Computed values

At the MACE-MPA-0 (machine-learned potential) level, SnGeSi<sub>2</sub>O<sub>8</sub> (Cmmm) ((001) in-plane biaxial strain of -0.8%) shows an average volume per atom of 9.4 Å^3/atom. At the RPBE level, L12 PdAu<sub>3</sub> (Pm-3m) shows an average volume per atom of 17.9 Å^3/atom. Experiment gives TiAg (P4/mmm) at ambient pressure a volume of 17.17 Å³/atom (diffraction). According to EAM (force field), B11 TiAg (P4/nmm) (at 1.5 GPa) has an average volume per atom of 17.4 Å^3/atom. At the DFT (PBEsol) level, PtNiGeSi (Pm) (-2% biaxial strain in the (100) plane) shows an average volume per atom of 13.7 Å^3/atom. Experimentally, Ti (P63/mmc) at ambient pressure has a volume of 17.64 Å³/atom (diffraction). At the GFN1-xTB (tight binding) level, Ti (Fm-3m) (at 2 GPa) shows an average volume per atom of 18.1 Å^3/atom. According to PBE+U, SrMn<sub>2</sub>B<sub>2</sub>O<sub>6</sub> (I-42m) has an average volume per atom of 14.0 Å^3/atom. According to DFT (PBEsol), copper antimony diselenide (CuSbSe<sub>2</sub>) (R3m) has an average volume per atom of 25.0 Å^3/atom. Experiment gives Li2IrGa (Fm-3m) a volume of 13.77 Å³/atom (diffraction). At the PET-OMAD-S (machine-learned potential) level, Li<sub>2</sub>IrGa (F-43m) shows an average volume per atom of 12.9 Å^3/atom.